Within PET-MAD-S 1.6 (machine-learned potential), In2AlAs3 [Cmc21] is found to have a cell volume per atom of 26 Å3/atom.

intermetallic Co$_{2}$PdNi [R$\bar{3}$m, #166] was studied in MACE-MPA-0 (machine-learned potential), where its cell volume per atom equals 12 Å3/atom.

Within MACE-MPA-0 (machine-learned potential), LaLuTa$_{2}$O$_{8}$ (lanthanum lutetium tantalum oxide) [P2, #3] is found to have a cell volume per atom of 13 Å3/atom.

alpha-TiO [C2/m] was studied in GGA-PBEsol, where its cell volume per atom equals 10 Å3/atom. Experimentally, it has a volume of 10.80 Å³/atom (diffraction).